{"formula": "Janus SnSSe", "sg": "P3m1", "case": "sheet, 3 layers", "xc": "PBE+D3", "electron effective mass m* [m_e]": 0.35}
{"formula": "CuAu-type GaInP₂", "xc": "GLLB-SC", "electron effective mass m* [m_e]": 0.12, "experiment": "GaInP2 (alloy, F-43m): electron mass 0.092 m_e (film, optically detected cyclotron resonance)"}
{"formula": "In₄Al₂P₂As₃Sb", "sg": "P1", "xc": "r²SCAN+D4", "electron effective mass m* [m_e]": 0.11}
{"formula": "Ba₃B₆Sn₂O₁₆", "sg": "P1̄", "xc": "DFT-PBEsol", "electron effective mass m* [m_e]": 0.71}
{"formula": "InScSiGeO₇", "sg": "P1", "xc": "DFT-PBE", "electron effective mass m* [m_e]": 0.44}
{"formula": "In₃AlO₆", "sg": "R3", "xc": "DFT-PBE", "electron effective mass m* [m_e]": 0.19}
{"formula": "In6Te4SeS", "sg": "Cm", "xc": "PBE+D3(BJ)", "electron effective mass m* [m_e]": 0.13}
{"formula": "Zn₃GaAl₂In₃O₁₂", "sg": "Cm", "xc": "PBE+D3", "electron effective mass m* [m_e]": 0.23}